TbAg₂Ga (space group Fm3̄m), -1.6% axial strain in the [001] direction by GGA-PBEsol -> volume 19.1 Å³ per atom
ZnTe (zinc telluride), under biaxial strain of +2.4% in the (001) plane by PBE0 -> computed smallest direct gap 2.290 eV [observed: unstrained ZnTe (F-43m): band gap = 2.3 eV (300 K)]
Tl2BrCl (space group P4/mmm) by r2SCAN+rVV10 (remark: doubtful: it includes the strain energy of another functional's geometry) -> formation energy -1.15 eV per atom
PbCaVO4 (space group I4mm) by GGA-PBE -> density of states within about 0.2 eV of the Fermi level 0.276 states/eV per atom, spin polarisation near the Fermi level 83.38 %, largest spin moment on one atom 0.788 μB
In2GaP3 (space group I-4m2), -3% biaxial strain in the (110) plane, other dimensions held by PET-MAD-S 1.6 (machine-learned potential) -> lowest optical phonon at the zone centre (negative if imaginary) 61.68 cm⁻¹
WMoS₂Se₂ (space group P3m1), +4.5% biaxial strain in (0001), no Poisson relaxation by rSCAN -> computed band gap 0.31 eV [observed: WMoS2Se2 (alloy, P63/mmc): optical gap = 1.74 eV (nanostructure, UV-Vis absorbance)]
CuGaS2 (space group P4/mmm), +3% uniaxial strain along [001] by CHGNet 0.3.0 (machine-learned potential) -> lowest optical phonon at the zone centre (negative if imaginary) -215.4 cm⁻¹
MoReS3Se (space group P3m1) by r²SCAN -> density of states within about 0.2 eV of the Fermi level 0.371 states/eV per atom, spin polarisation near the Fermi level 57.49 %, largest spin moment on one atom 0.624 μB
ilmenite-type cadmium titanate, under biaxial strain of +2% in the (0001) plane by GGA-PBEsol -> lattice constant a 5.346 Å, lattice constant c 14.55 Å, density 5.760 g/cm³, mean distance to the nearest neighbour 1.963 Å, shortest distance from Cd to its first shell of neighbours 2.236 Å, longest distance from Cd to its first shell of neighbours 2.426 Å [observed: unstrained CdTiO3 (ilmenite, R-3): a = 5.248, c = 14.906 Å (low-temperature form), density = 5.8 g/cm³]
Sn₂BiSb₃Te₈ (space group Cm), under biaxial strain of +1.5% in the (100) plane by rev-vdW-DF2 (remark: doubtful: the gap is so narrow that the bands may be crossed or inverted) -> computed band gap 0.09 eV
Cr₃MnSe₄ (space group P2/m), +1.2% axial strain in the [100] direction by GGA-PBEsol -> longest distance from Se to its first shell of neighbours 2.576 Å, mean transverse strain -0.468 %
SiC (silicon carbide) (space group Fm3̄m), using the GeC cell parameters by LDA -> density of states within about 0.2 eV of the Fermi level 0.293 states/eV per atom, mean Fermi velocity 6.064 10⁵ m/s, elastic constant C11 80.03 GPa, elastic constant C12 97.10 GPa, elastic constant C44 193.8 GPa